Compound & Symmetry & System & Method & Computed direct band gap [eV] & measured \\
\hline
Al2LuLaO6 & R32 & (0001) plane strained biaxially by +1% & PBE+D3(BJ) & 4.913 & - \\
Pb2SeTe & P3m1 & - & PBE0 & 1.807 & PbSe0.5Te0.5 (alloy, Fm-3m): band gap 0.3 eV (300 K, optical gap) \\
ScCu2AlO4 & P-3m1 & - & GW (G0W0@PBE) & 3.205 & - \\
CdSbS3 & C2/m & - & PBE+D3(BJ) & 1.214 & - \\
Zr2SnBaO6 & P4/mmm & in the unit cell of SrSnZr2O6 & HSE06@PBE & 4.293 & - \\
HgCd4S5 & I-4m2 & strained +3% in shear between [100] and [001] & PBE & 0.619 & - \\
Ga2MgSiO6 & P-6m2 & - & GW (G0W0@PBE) & 2.116 & - \\
Al2InGaN4 & P4/mmm & - & HSE06@PBE & 3.524 & - \\